DFT results

[r2SCAN meta-GGA] bct Sn [I4/mmm]: elastic stiffness coefficient c13 = 48.26 GPa, elastic stiffness coefficient c33 = 79.83 GPa, elastic stiffness coefficient c44 = 6.45 GPa, Hill-averaged Poisson ratio = 0.400, polycrystalline longitudinal sound velocity = 3.008 km/s, transverse acoustic velocity vT in polycrystalline form = 1.227 km/s [experimental value: Sn (I41/amd): longitudinal speed of sound 3320 m/s (298 K, rolled), transverse speed of sound 1.67 km/s (polycrystal, 295 K); Sn (β (white), I41/amd): Poisson's ratio 0.332]
[r2SCAN meta-GGA] phoenicochroite (CrPb₂O₅): lattice parameter a = 13.99 Å, b = 5.705 Å, c-axis lattice parameter = 7.159 Å, density ρ = 6.983 g/cm^3, mean distance to the closest neighbouring atom = 1.890 Å, lattice angle β of the conventional cell = 114.6 deg [experimental value: a = 14.001, b = 5.675, c = 7.137 Å (on the paper's own axes), density 7.073 g/cm³ (phoenicochroite, from unit cell, X-ray)]
[DFT (PBE)] rhombohedral AuAsO₂ [R3̄m, rhombohedral] (remark: doubtful): mh* (harmonic average over directions) = 1.348 mₑ
[rSCAN] tetragonal SrNi₂Ge₂ [I4/mmm, tetragonal]: calculated E_gap = 0.00 eV [experimental value: band gap 0 eV (ThCr2Si2 type, a metal, no gap)]
[DFT-LDA] t-Se, uniaxially strained by -1.5% along [11̄00]: calculated direct band gap = 0.351 eV [experimental value: unstrained Se (P3221): smallest direct gap 1.95 eV (at an unstated temperature)]
[SevenNet-0 (machine-learned potential)] cubic SmLa [Pm3̄m, cubic]: relative total energy (P4/mmm phase taken as zero) = 42.26 meV atom⁻¹
[DFT (PBE)] willemite-II Si₃N₄ [I4̄3d, cubic], uniaxially strained by -2.4% along [111] (remark: doubtful): mh* (harmonic average over directions) = 1.248 mₑ, E(ε) − E(0) = 9.058 meV atom⁻¹
[DFT (PBE)] orthorhombic Mn₅NiSnGe [Amm2, orthorhombic], uniaxially strained by -1% along [001]: lattice parameter a = 4.217 Å, b = 5.350 Å, c-axis lattice parameter = 9.123 Å, density ρ = 8.466 g/cm^3, mean distance to the closest neighbouring atom = 2.508 Å, shortest Ni–neighbor distance in the first coordination shell = 2.509 Å
[DFT (PBE)] orthorhombic DyNiSn [Pnma, orthorhombic]: atomic volume = 20.3 Å3/atom [experimental value: volume 20.26 Å³/atom (diffraction)]
[optB88-vdW] 24R-SiC [R3m], +1.5% biaxial strain in the (0001) plane: me* = 0.44 mₑ [experimental value: unstrained SiC (α, wurtzite, P63mc): electron mass 0.6 m_e]
[DFT (PBEsol)] Cd2InAsO2 [I4/mmm]: density ρ = 7.031 g/cm^3, mean distance to the closest neighbouring atom = 2.333 Å, lattice parameter a = 4.249 Å, c-axis lattice parameter = 11.68 Å, average As-site bond length (4 nearest neighbors) = 3.005 Å
[DFT (PBEsol)] rhombohedral InB₃N₂As₂ [R3m, rhombohedral], pressurized to 16 GPa: change in cell volume = -8.844 %
[DFT (PBEsol)] tetragonal Ba₃In₂O₅F₂ [I4/mmm, tetragonal]: lowest Γ-point phonon frequency excluding acoustic modes (imaginary reported as negative) = 39.93 1/cm
[DFT (PBE)] orthorhombic WTiO₄ [Cmmm, orthorhombic] (remark: without LO-TO splitting): highest optical phonon frequency at Γ = 649 1/cm
[DFT (PBEsol)] tetragonal Ba₂FeNbO₆ [P4/mmm, tetragonal]: atomic volume = 13.2 Å3/atom
[WC] rhombohedral Cd₂Zn₃S₅ [R3m, rhombohedral]: me* = 0.15 mₑ